{"compound": "ScPt2Zn", "space_group": "P4/mmm, no. 123", "method": "r2SCAN", "volume per atom [Å3/atom]": 15.9}
{"compound": "brookite TiO2", "experiment": "volume 10.72 Å³/atom (diffraction)", "method": "r2SCAN", "volume per atom [Å3/atom]": 10.8}
{"compound": "MgTbNi", "space_group": "Cmcm, no. 63", "method": "r2SCAN", "volume per atom [Å3/atom]": 20.9}
{"compound": "RbSrCl3", "space_group": "P4/mbm, no. 127", "method": "r2SCAN", "volume per atom [Å3/atom]": 34.0}
{"compound": "Co2ZnGe", "space_group": "P4/mmm, no. 123", "method": "r2SCAN", "volume per atom [Å3/atom]": 11.5}
{"compound": "Li", "space_group": "Im-3m", "experiment": "volume 21.61 Å³/atom (293 K, diffraction)", "method": "r2SCAN", "volume per atom [Å3/atom]": 21.2}
{"compound": "TiTaAl2C4", "space_group": "C2/m, no. 12", "method": "r2SCAN", "volume per atom [Å3/atom]": 10.2}
{"compound": "Ni2Au3CuSn6", "space_group": "P-31m, no. 162", "method": "PBEsol", "volume per atom [Å3/atom]": 19.5}